## TaAu in Cmcm
HSE06 hybrid DFT results
density of states within about 0.2 eV of the Fermi level: 0.589 states/eV per atom
mean Fermi velocity: 5.068 10⁵ m/s
shear modulus (Hill average): 51.47 GPa
Young's modulus (Hill average): 142.1 GPa
Poisson's ratio (Hill average): 0.380
longitudinal speed of sound in a polycrystal: 3.844 km/s

## NaLiTe in F-43m
r2SCAN meta-GGA results
volume: 27.8 Å³ per atom
experiment: NaLiTe (Pnma): volume = 25.07 Å³/atom (diffraction)

## CsNa<sub>2</sub>YCl<sub>6</sub> in R3
HISS results
theoretical band gap: 7.23 eV

## chalcopyrite CdSiAs<sub>2</sub>, [110], [001] shear strain component = +3%
HSE06 hybrid DFT results
theoretical band gap: 1.35 eV
experiment: unstrained CdSiAs2 (I-42d): band gap = 1.6 eV

## Sc<sub>2</sub>Ag<sub>3</sub> in I4/mmm
DFT-LDA results
volume: 17.7 Å³ per atom

## Cs<sub>2</sub>HgGeSe<sub>4</sub> in I-42m
PET-OMAD-S (machine-learned potential) results
volume: 31.4 Å³ per atom

## HgGaBr<sub>4</sub> in P-1, pressure: 4.5 GPa
r2SCAN+D3(BJ) results
lattice constant a: 6.339 Å
lattice constant b: 6.283 Å
lattice constant c: 9.319 Å
density: 6.276 g/cm³
mean distance to the nearest neighbour: 2.350 Å
shortest distance from Hg to its first shell of neighbours: 2.544 Å

## Sn<sub>2</sub>SiGe<sub>2</sub> in R3m, pressure: 8 GPa
DFT (PBEsol) results
lowest optical phonon at the zone centre (negative if imaginary): 14.01 cm⁻¹

## Mg<sub>2</sub>Cd<sub>3</sub>S<sub>2</sub>Te<sub>3</sub> in Imm2
mBEEF results
energy of formation: -0.84 eV per atom

## InAl<sub>4</sub>SbAs<sub>4</sub> in Imm2
r2SCAN meta-GGA results
hole mass (harmonic mean over directions): 0.242 m_e

## Cd<sub>4</sub>ZnHgSe<sub>6</sub> in P1
r2SCAN meta-GGA results
theoretical band gap: 0.79 eV

## HgZn<sub>4</sub>Te<sub>4</sub>S in I-4
DFT-LDA results
volume: 26.4 Å³ per atom